Simulation summary

ZnRb₃Br₅ (Pnma)
functional: r2SCAN
r²SCAN energy gap without spin-orbit interaction: 4.37 eV

Au₉Ag₂Ba (R-3m)
functional: r2SCAN
free-carrier plasma frequency: 4.95 eV
rms Fermi velocity ⟨v_F²⟩^(1/2): 8.64 ×10⁵ m/s
product of resistivity and mean free path: 18.1 ×10⁻¹⁶ Ω m²
lowest Drude plasma frequency: 4.66 eV
max. plasma freq.: 5.48 eV
best-axis ρλ: 14.8 ×10⁻¹⁶ Ω m²

Co₆OF₁₁ (Amm2)
functional: r²SCAN+U
B/G ratio: 3.67
P-wave velocity VP: 5.95 km/s
transverse wave speed cT: 2.66 km/s
vm: 3.00 km/s
Debye temperature (ΘD): 396 K
κ_min: 1.2 W/(m K)

PtZr₆As₂ (P-62m)
functional: r2SCAN
shear modulus: 69.8 GPa
modulus of elasticity in tension: 178 GPa
transverse contraction ratio: 0.28
mass density: 8.15 g/cm³
bulk modulus (K): 134 GPa
universal anisotropy factor AU: 0.11

MgV₈P₁₂O₄₈ (P1)
functional: r²SCAN+U
mean atoms-in-molecules (AIM) basin volume for Mg: 4.9 Å3
mean atoms-in-molecules (AIM) basin volume for V: 6.6 Å3
mean atoms-in-molecules (AIM) basin volume for P: 2.8 Å3
mean atoms-in-molecules (AIM) basin volume for O: 15.3 Å3

NiNb₄Si (I422)
functional: r2SCAN
enthalpy of formation: -0.44 eV per atom

Ni₂CuNaF₈ (Cmmm)
functional: r²SCAN+U
magnetization M: 0.00 Bohr magnetons per atom

Cs3PbHg2F9 (P-3m1)
functional: r2SCAN
effective mass of electrons in the (001) plane: 0.49 m_0
electron mass parallel to the c-axis: 0.42 m_0

Ag₂CeGe₂ (I4/mmm)
functional: r2SCAN
magnetization M: 0.19 Bohr magnetons per atom
experimental value: saturation moment per atom 0.32 μB (in a saturating field, along a, 2 K, SQUID magnetisation at 70 kOe along [100])

Zn₂PtBa₂ (C2/m)
functional: r2SCAN
density of states at the Fermi level with spin-orbit coupling: 0.55 per eV per atom

NpInCaCl₆ (P-31c), Np-237 Moessbauer spectrometry
functional: r2SCAN
Np Mössbauer isomer shift with respect to NpAl₂: 29 mm/s

BiGa₂Ba₅ (I4/mcm)
functional: r2SCAN
number of electrons in occupied 6s states per Bi atom: 1.9
occupied Bi 6s band center relative to the Fermi level: -10.45 eV
number of electrons in occupied 6p states per Bi atom: 4.9
occupied Bi 6p band center relative to the Fermi level: -2.03 eV

PaCe₂Tl₃S₆ (C2/m)
functional: r²SCAN+rVV10
enthalpy of formation: -1.53 eV per atom

Al₄AgPtY₂ (Amm2)
functional: r2SCAN
bare Drude plasma energy: 3.32 eV
lowest principal unscreened plasma frequency: 2.24 eV
lowest plasmon frequency: 14.35 eV
solar-weighted absorptance of an optically thick sample: 45 %
T_lum (film thickness 10 nm): 21 %
energy width ΔE of the hyperbolic window: 0.00 eV

Pu₂Cs₃Cl₉ (R-3c)
functional: r²SCAN+U
mean atoms-in-molecules (AIM) basin volume for Cs: 40.0 Å3
mean atoms-in-molecules (AIM) basin volume for Pu: 20.7 Å3
mean atoms-in-molecules (AIM) basin volume for Cl: 34.8 Å3

Ba5V5O14 (C2)
functional: r²SCAN+U
enthalpy of formation: -2.90 eV per atom